DFT (LDA) predicts that Na3AsS4 (I-43m) (on the lattice of Na3PS4) has a compression modulus of 36 GPa.
SevenNet-0+D3(BJ) (machine-learned potential) gives rhombohedral Bi3SbS6 (R3m, rhombohedral) an E_f of -0.4 eV/atom.
MACE-MPA-0 (machine-learned potential) predicts that α-quartz SiO2 (P3221) has a compression modulus of 35 GPa. In experiments on it, the bulk modulus is 37.1 GPa (on a single crystal).
LAK predicts that trigonal Sn2NbZrS4Se4 (P3m1, trigonal) has an average DOS within approximately ±0.4 eV of the Fermi level of 0.236 states/eV per atom.
DFT (LDA) predicts that alpha-titanium has a lowest zone-centre optic mode frequency (negative when imaginary) of 100.8 cm-1.
DFT-PBEsol predicts that orthorhombic CuAl (Pmmn, orthorhombic) (+2.4% biaxial strain in the (010) plane) has an average DOS within approximately ±0.2 eV of the Fermi level of 0.282 states/eV per atom and a mean Fermi speed of 8.192 10⁵ m/s.
HSE03 predicts that a sheet of CaH4ZnO4 has a calculated bandgap of 4.1 eV.
DFT-PBEsol gives rock salt tin monophosphide a lattice constant a of 5.515 angstrom, a theoretical density of 5.928 g/cc and a mean NN distance of 2.757 angstrom. As measured, it has a = 5.536 Å (NaCl type) and a density of 5.86 g/cm³ (NaCl type, high-pressure phase quenched to ambient, powder X-ray diffraction).
DFT-PBEsol predicts that tetragonal FeSi2 (iron disilicide) (P4/mmm, tetragonal) (+1.5% uniaxial strain along [100], other dimensions held) has a calculated bandgap of 0.0 eV. In experiments on unstrained FeSi2 (β, Cmce), the band gap is 0.86 eV (77 K, indirect, optical measurements).
DFT-PBE gives hexagonal Pt2Co2SiGe (P-6m2, hexagonal) (at 4 GPa) an average DOS within approximately ±0.2 eV of the Fermi level of 0.596 states/eV per atom.
WC gives hexagonal GaZn5 (P-6m2, hexagonal) (-4.5% uniaxial strain along [1-100]) (remark: doubtful) an E(ε) − E(0) of 12.93 meV per atom.
DFT (LDA) gives tetragonal MgSnO2 (P4mm, tetragonal) a directionally averaged hole effective mass (harmonic mean) of 1.598 mₑ.